When unstrained LiIO3 (P63) is measured, the volume is 13.44 Å³/atom (diffraction). MACE-MPA-0+D3(BJ) (machine-learned potential) gives LiIO₃ (lithium iodate) (P6₃, #173) (-2% isotropic strain within the (0001) plane) a volume per atom of 12.6 Å3/atom. GGA-PBE predicts that ordered Sc₀.₁₂₅In₀.₈₇₅N (C2/m, #12) (-1% strain applied along the [001] axis) has a unit-cell parameter a of 21.74 angstrom, a b of 3.329 angstrom, a c of 5.681 angstrom, a mass density of 7.791 g/cc, an average distance from each atom to its closest neighbor of 2.318 angstrom and a smallest first-neighbour distance of nitrogen of 2.292 angstrom. SevenNet-l3i5 (machine-learned potential) predicts that Ba₃ZrSn₂O₉ (P4/mmm, #123) (remark: without LO-TO splitting) has a highest phonon wavenumber at q = 0 (without LO–TO splitting) of 667 cm⁻¹. GGA-PBE gives HfZr₂SiO₈ (Cmm2, #35) a lowest Γ-point phonon frequency excluding acoustic modes (imaginary reported as negative) of -28.36 cm⁻¹, a ⟨ε∞⟩ of 4.808 and a direction-averaged n(0) of 2.193. Experimentally, CoFe (Pm-3m) has an ordered moment of 3.05 μB (ordered CsCl type, for Fe, approximate). GGA-PBEsol predicts that B2 CoFe (Pm-3m) has an average DOS within approximately ±0.2 eV of the Fermi level of 0.824 states/eV per atom, a spin polarization P close to the Fermi level of -61.28 % and a largest local magnetic moment (spin contribution) of 2.723 μB. In experiments on ZnTe (F-43m), the Poisson's ratio is 0.31 and the longitudinal speed of sound is 3.8 km/s (298 K). In experiments on ZnTe (zinc blende, F-43m), the Debye temperature is 215 K (effective value from Lamb-Mössbauer factor, 67Zn Mössbauer recoil-free fraction). GGA-PBEsol gives wurtzite zinc telluride (P6₃mc, #186) an elastic stiffness coefficient c44 of 19.52 GPa, a Poisson's ratio from the Hill-averaged bulk and shear moduli of 0.296, a longitudinal sound velocity vl (polycrystalline) of 3.778 km s⁻¹, a transverse elastic wave velocity in the polycrystal of 2.034 km s⁻¹ and an elastic-constant Debye temperature TD of 222.8 K. HSE06@PBE gives a two-dimensional (2D) nanosheet of GeS (germanium monosulfide) (biaxial in-plane strain ε = -1.2%) a VBM depth below vacuum of 4.57 eV. GGA-PBE gives InAl2N3 (Cm) (-0.8% biaxial strain in the (100) plane) a total energy per atom referenced to zero strain of 1.578 meV/atom and a half-trace of the in-plane stress tensor (compression negative) of -2.470 GPa. GGA-PBEsol predicts that BaHgSe₂ (R3̄m, #166) has a lowest Γ-point phonon frequency excluding acoustic modes (imaginary reported as negative) of 51.23 cm⁻¹. GFN1-xTB (tight binding) predicts that Ga₆P₅As (P3m1, #156) has a volume per atom of 22.7 Å3/atom. Experiment gives HfO2 (P21/c) a volume of 11.53 Å³/atom (diffraction). SevenNet-l3i5+D3(BJ) (machine-learned potential) predicts that HfO2 (P42/nmc) has a volume per atom of 11.0 Å3/atom. SevenNet-0 (machine-learned potential) predicts that VTa₂NbO₈ (Cmm2, #35) (+2% isotropic strain within the (001) plane) has a volume per atom of 12.3 Å3/atom. GGA-PBEsol predicts that ordered Mg₀.₂₅Cd₀.₂₅Zn₀.₅O (P3m1, #156) (remark: without LO-TO splitting) has a highest phonon wavenumber at q = 0 (without LO–TO splitting) of 598 cm⁻¹. SCAN predicts that Hf2ZrTiO8 (P2) has a calculated lowest direct bandgap of 3.390 eV. PBEsol+U gives ordered BaZr₀.₅Ti₀.₅O₃ (P4mm, #99) (-3.6% isotropic strain within the (001) plane) (remark: doubtful) a directional harmonic mean hole mass ⟨1/mh*⟩⁻¹ of 1.512 m_e. GGA-PBE gives ordered ZnS₀.₈Se₀.₂ (R3m, #160) a directional harmonic mean hole mass ⟨1/mh*⟩⁻¹ of 0.390 m_e. r²SCAN predicts that Sn₆SeTe₅ (P2/m, #10) (cell parameters taken from Pb₆SeTe₅) has an average distance from each atom to its closest neighbor of 3.209 angstrom and an avg. NN distance at the Sn site (6 neighbors) of 3.239 angstrom. HSE03 predicts that TiSe₂O₆ (P2₁/c, #14) (-1.5% isotropic strain within the (100) plane) has a calculated lowest direct bandgap of 3.759 eV. vdW-DF-cx gives Ta₂NbMoSe₈ (P3m1, #156) a calculated band gap of 0.00 eV. PBE+U predicts that ordered Hf₀.₅Ti₀.₅OS (Cmmm, #65) (at 12 GPa) has a volume per atom of 14.7 Å3/atom. PW91 gives Nb₂SiS (Imm2, #44) (cell parameters taken from Nb₂GeS) a Fermi velocity averaged over the Fermi surface of 3.116 10⁵ m/s. LAK gives Ba2YNbO6 (Fm-3m) (remark: doubtful) a conduction-band effective mass of 0.77 m_e. In experiments on unstrained Sn (α (gray tin)), the band gap is 0.0 eV. GGA-PBE predicts that Sn (Imma) (-4.5% biaxial strain in the (001) plane, other dimensions held) has a calculated band gap of 0.00 eV. SCAN predicts that ordered Hg₀.₅Mg₀.₅Se₀.₅Te₀.₅ (Pmm2, #25) has a calculated lowest direct bandgap of 0.665 eV.